Computed values

Compound; Symmetry; Case; Theory; Remark; Result; lab value
Y4InAl2N7; R3m; -; PET-MAD-S 1.6 (machine-learned potential); without LO-TO splitting; highest-frequency Γ mode without LO–TO splitting 656 cm-1; -
RuO4; I-42m; at 3 GPa; MN12-SX; -; theoretical smallest direct gap 3.924 eV; -
LaIrH6; R-3m; under biaxial strain of +1.2% in the (11-20) plane; HISS; -; theoretical electronic band gap 4.0 eV; -
KInCl3; R3; -; MS0; -; electron effective mass m* 0.63 m_e; -
CdMg3Se4; R-3m; -; r2SCAN+rVV10+SOC; -; atomic volume 21 Å^3/atom; -
Heusler ScCo2Sn; -; under 15 GPa; HSE06 hybrid DFT; doubtful; atomic volume 14 Å^3/atom; ScCo2Sn (Fm-3m) at ambient pressure: volume = 14.81 Å³/atom (diffraction)
kesterite CZTS; -; ε_[001] = -4.5%, uniaxial; DFT (PBEsol); -; min. optical phonon freq. at Γ (imag. as negative) 72.78 cm-1; -
Zr3S3SeTe2; Cm; +1.5% biaxial strain in the (001) plane; r2SCAN+D3(BJ); -; theoretical electronic band gap 0.3 eV; -
Al2B3N5; I-4m2; under 10 GPa; DFT (PBEsol); -; min. optical phonon freq. at Γ (imag. as negative) 200.8 cm-1; -
Y4Au3Cd; P4/mmm; -; DFT (PBEsol); -; min. optical phonon freq. at Γ (imag. as negative) 40.25 cm-1; -
Ba2HFCl2; P-4m2; -; HSE12; -; bulk modulus B 40 GPa; -
titanite-type CaGe2O5; C2/c; under biaxial strain of -1% in the (001) plane; r2SCAN meta-GGA; without LO-TO splitting; highest-frequency Γ mode without LO–TO splitting 885 cm-1; -